In the lab, unstrained In0.75Ga0.25As (alloy, F-43m) shows a band gap of 0.57 eV (12 K, band-to-band photoluminescence peak). Calculations on famatinite-type GaIn3As4 (uniaxially strained by -3% along [001]) with HSE06 hybrid DFT yield a theoretical smallest direct gap of 0.498 eV.
In experiments on unstrained W (Im-3m), the band gap is 0 eV (a metal, no gap). Calculations on alpha-W (uniaxially strained by -1% along [110]) with HSEsol yield a theoretical band gap of 0.0 eV.
Calculations on Mg2Ba2Sb3 (C2/m, no. 12) (uniaxial strain ∥ [001]: +1%, transverse dimensions constant) with GGA-PBEsol (remark: doubtful: the gap is so narrow that the bands may be inverted) yield a mean electron effective mass of 0.39 electron masses.
In experiments on unstrained Ni2CuSn (Fm-3m), the volume is 13.05 Å³/atom (diffraction). With r2SCAN meta-GGA, we obtain for Ni2CuSn (Fm-3m) (+1% uniaxial strain along [110]) a volume of 13 Å³ per atom.
With GGA-PBEsol, we obtain for Hf3Si2 (P4/mbm, no. 127) a density of states within about 0.2 eV of the Fermi level of 0.682 states/eV per atom.
Calculations on SnIBr2 (C2/m, no. 12) with TASK (remark: doubtful) yield a mean electron effective mass of 1.90 electron masses.
With r2SCAN meta-GGA, we obtain for Ge3Pb5 (Fmm2, no. 42) a formation energy of 0.2 eV per atom.
With HISS, we obtain for Ni5AuIn2 (I4/mmm) (remark: doubtful) a volume of 15 Å³ per atom.